DFT results

Hf3Pd2PtGa3 (space group P-6) by DFT-r2SCAN => calculated VBM–CBM gap 0.0 eV
MgHg2Se3 (space group Imm2) by G₀W₀@r2SCAN (with r2SCAN's spin-orbit coupling added) => calculated smallest direct gap from G0W0 with spin-orbit coupling 0.96 eV, calculated difference between the direct and fundamental band gaps (G0W0+SOC) 0.00 eV
Li2Mn2O3 (space group R-3m) by r2SCAN+U => net magnetization 0.0 μB/atom
ZrRhCu2 (space group I4/mmm), (110) surface by r2SCAN+rVV10 => surface formation energy 2.3 J m⁻²
Ta3O6N (space group Cm) by G0W0 with the Bethe-Salpeter equation (from r2SCAN) (remark: estimated for the indirect exciton, with the direct one at 3.60 eV) => calculated optical energy gap from BSE on top of G0W0 3.21 eV
Ca8Mo15O29(TeO3) (space group P1) by r2SCAN+U => max. atomic moment 1.76 μB, saturation magnetic polarisation J_s 0.00 T, energy of the lowest non-ferromagnetic order relative to the ferromagnetic state -87 meV per magnetic atom
NiCuAl(11-20) slab (space group P3m1), no spin by DFT-r2SCAN => E_vac − E_F 4.9 eV
C15 Laves phase BaPd2 (space group Fd-3m), neutral Pd vacancy by DFT-r2SCAN => change in total cell magnetization due to one vacancy 0.00 μB
Nb3B4 (space group Immm) by r2SCAN+rVV10 => bulk modulus B 287 GPa
Cu16Ga15OsSe24S8 (space group P1) by DFT-r2SCAN => volumetric mass density 5.46 g/cm3, energy above the convex hull of competing phases 38 meV per atom, E_coh 3.63 eV per atom, density of states at the Fermi energy 0.00 per eV per atom
GaAs (gallium monoarsenide), (110) slab by RPBE => RPBE ΔE_ads(*C) 4.26 eV
HfZr3C4(100) slab (space group Pm-3m) by the study of adsorption in HSE06+D4 (starting from r2SCAN's structures) (remark: on one of two sides that nearly tie) => ΔE_ads of H (HSE06-D4) -0.80 eV, ΔE_ads(OH) at the HSE06-D4 level 0.15 eV, difference in adsorption energies (H minus OH) at the HSE06-D4 level -0.95 eV
ZrZn8Ge3Si4P16 (space group I-4) by r2SCANh => calculated VBM–CBM gap 1.9 eV
Ti2SnO6 (space group P42/mnm) by DFT-r2SCAN => stabilisation energy of the self-trapped hole relative to the delocalised hole 0.19 eV, self-trapped hole (STH) level above E_v 1.18 eV
WCo(10-10) slab (space group P63/mmc) by RPBE (remark: on (10−10), nearest to Co) => DFT-RPBE N2 dissociation barrier starting from the gas-phase molecule 0.07 eV
Mg3Pd4Sb(01-18) slab (space group R-3m) by r2SCAN+rVV10 => surface formation energy 1.2 J m⁻²
NiIrGe2 (space group Pmn21), (111) surface, slab: large by RPBE => RPBE ΔE_ads(*H) -0.56 eV, RPBE ΔE_ads(*S) -1.271 eV, ΔE_H* − ΔE_S* (RPBE) 0.71 eV
PbPa15N16 (space group Im-3m), no spin by DFT-r2SCAN => formation energy -1.6 eV per atom
Cu4P3Se4 (space group P-1) by an optimally tuned hybrid with spin-orbit coupling => calculated VBM–CBM gap 1.8 eV
Lu2MoO6 (space group C2/c) by an optimally tuned hybrid (PBE-based, with a spin-orbit correction) => calculated E_g^dir − E_g (optimally tuned hybrid) 0.00 eV
AlTaO4 (aluminum orthotantalate) (space group Cmmm) by DFT-HSE06 => calculated direct band gap 3.55 eV, calculated fundamental gap including spin–orbit effects 3.56 eV, volumetric mass density 7.31 g/cm3, energy above the convex hull of competing phases 67 meV per atom [experiment: AlTaO4 (alumotantite, Pbcn): density 7.47 g/cm³]
B-Nb2O5 (space group C2/c) by DFT-HSE06 => average volume per atom 12 Å^3/atom [experiment: volume 11.91 Å³/atom (diffraction)]
HfTaPd6 (space group P63/mmc) by DFT-r2SCAN => average volume per atom 15 Å^3/atom
LaGa2 (space group P6/mmm), no spin by DFT-r2SCAN => formation energy -0.8 eV per atom [experiment: LaGa2 (P6/mmm): formation enthalpy -207 kJ/mol (298.15 K, liquid gallium solution calorimetry)]
InSbSe3 (space group Cmc21) by r2SCAN+rVV10 => net magnetization 0.0 μB/atom
BaSrNi (space group C2/m) by DFT-r2SCAN (remark: the magnetic order is undecided) => net magnetization 0.0 μB/atom
Mg3Zn3Ga8 (space group Immm) by DFT-r2SCAN => formation energy -0.1 eV per atom
matlockite-type BaClF (space group P4/nmm) by r2SCAN+rVV10 => average volume per atom 23 Å^3/atom [experiment: volume 23.25 Å³/atom (diffraction)]
TaZn2Al(111) slab (space group P4/mmm) by DFT-r2SCAN (remark: on (111), C next to Al and Ta, H to Ta) => energy of dissociatively adsorbed CH4 with adjacent fragments, using the r²SCAN functional -0.28 eV
Ho3GeSi4 (space group P-62c), neutral Ge vacancy (V_Ge), Ge-rich by DFT-r2SCAN => E_form 1.4 eV
Ru2P (diruthenium phosphide) (space group Pnma), no spin by DFT-r2SCAN => formation energy -0.4 eV per atom
CuAu-type NiPt by DFT-r2SCAN => elongation of the Wulff shape 1, particle flatness (Wulff model) 1.01, Wulff-averaged surface energy 1.85 J m⁻², energy of formation of a 5 nm nanocrystal 0.069 eV per atom, sphericity of the equilibrium crystal shape 0.91